DFT results

Compound & Space group & System & Theory & Remark & Result & experiment \\
\hline
TiMoGeSi3 & C2 & - & PBEsol & - & electronic density of states near the Fermi level (within about 0.2 eV) 0.423 states/eV per atom & - \\
AuCu3Sn4 (10-10) & P-3m1 & 7.2 Å film & r²SCAN & - & electronic density of states near the Fermi level (within about 0.2 eV) 0.496 states/eV per atom & - \\
FeMoAs2 (1 0 0) & Pmn21 & 10.0 Å film & r²SCAN & - & electronic density of states near the Fermi level (within about 0.2 eV) 0.525 states/eV per atom; spin polarization around the Fermi energy -40.62 %; maximum spin magnetic moment on a single atom 2.731 Bohr magnetons & - \\
1T-FeCl2 & P-3m1 & - & LDA (VWN) & - & electronic density of states near the Fermi level (within about 0.2 eV) 0.833 states/eV per atom; average Fermi velocity 1.370 10⁵ m/s; spin polarization around the Fermi energy -100 %; maximum spin magnetic moment on a single atom 3.492 Bohr magnetons & FeCl2 (R-3m): ordered moment 4.5 μB (for Fe, neutron diffraction) \\
γ-CuTi-type ZrAg (0 0 1) & - & 19.6 Å film & rev-vdW-DF2 & - & electronic density of states near the Fermi level (within about 0.2 eV) 0.923 states/eV per atom & - \\
TiNbO4 & Cmmm & (100) surface, 10.0 Å film & PBEsol & - & electronic density of states near the Fermi level (within about 0.2 eV) 0.455 states/eV per atom & - \\
WMoGeSi3 & Amm2 & (010) surface, 9.1 Å film & r²SCAN & - & electronic density of states near the Fermi level (within about 0.2 eV) 0.413 states/eV per atom & - \\
TiIrO4 (1 0 0) & I-4m2 & 7.7 Å film & PBEsol & - & electronic density of states near the Fermi level (within about 0.2 eV) 0.349 states/eV per atom & - \\
TiPtSe2Te2 & Pm & - & optB88-vdW & - & electronic density of states near the Fermi level (within about 0.2 eV) 0.198 states/eV per atom & - \\
NaBi & - & (110)-oriented film, about 12 Å thick ({100} on the underlying cubic axes), with Cd for the outermost Na & LDA & doubtful & electronic density of states near the Fermi level (within about 0.2 eV) 0.370 states/eV per atom & - \\
PdPtTe2 & C2/m & - & PBE & - & electronic density of states near the Fermi level (within about 0.2 eV) 0.519 states/eV per atom & - \\
bcc Fe & - & - & revPBE & - & electronic density of states near the Fermi level (within about 0.2 eV) 0.923 states/eV per atom; average Fermi velocity 4.152 10⁵ m/s; spin polarization around the Fermi energy 47.53 %; maximum spin magnetic moment on a single atom 2.191 Bohr magnetons & ordered moment 2.2 μB (for Fe, neutron scattering) \\
Ba3SrBi2 & Immm & - & vdW-DF-cx & - & electronic density of states near the Fermi level (within about 0.2 eV) 0.478 states/eV per atom & - \\
YTi2Ga4 (1 0 1) & I4/mmm & 4.2 Å film & LDA & - & electronic density of states near the Fermi level (within about 0.2 eV) 1.637 states/eV per atom & - \\
ZrTiGe2 & Amm2 & (010) surface, 7.7 Å film & PBE & - & electronic density of states near the Fermi level (within about 0.2 eV) 0.789 states/eV per atom & - \\
IrO2 (0 0 1) & Pa-3 & 12.2 Å film & r²SCAN & - & electronic density of states near the Fermi level (within about 0.2 eV) 0.747 states/eV per atom & - \\